Calculated properties

MgZr3 in I4/mmm, -0.75% biaxial strain in the (001) plane by DFT-LDA => Fermi-surface average of v_F 2.622 10⁵ m/s
rhombohedral ordered ZnS0.75Te0.25 in No. 160 by rSCAN => theoretical min. direct gap 0.626 eV
SnGe3C2 in P3m1, at 2.5 GPa by HSE06 hybrid DFT (remark: without LO-TO splitting) => highest optical phonon frequency at Γ 693 1/cm
orthorhombic BaSi2, -3% [010] uniaxial strain, lateral dimensions fixed by HSE06 hybrid DFT => theoretical min. direct gap 1.465 eV; vs measured: BaSi2 (Pnma): smallest direct gap 1.39 eV (film, 500 nm, 295 K, direct absorption edge from photocurrent spectrum)
CrFe2Ir9 in P-3m1 by MACE-MPA-0 (machine-learned potential) => bulk modulus 324 GPa
tetragonal K2NaTaO8 in No. 121 by AM05 => heat of formation -1.56 eV per atom
Mg3STe2 in P-3m1, +2% biaxial strain in the (10-10) plane, other dimensions held by PET-OMAD-S+D3(BJ) (machine-learned potential) (remark: without LO-TO splitting) => highest optical phonon frequency at Γ 290 1/cm
orthorhombic Al4CS4 in No. 36 by MACE-MPA-0+D3(BJ) (machine-learned potential) => largest normal-mode wavenumber at the simulation cell's Brillouin-zone center 725.1 1/cm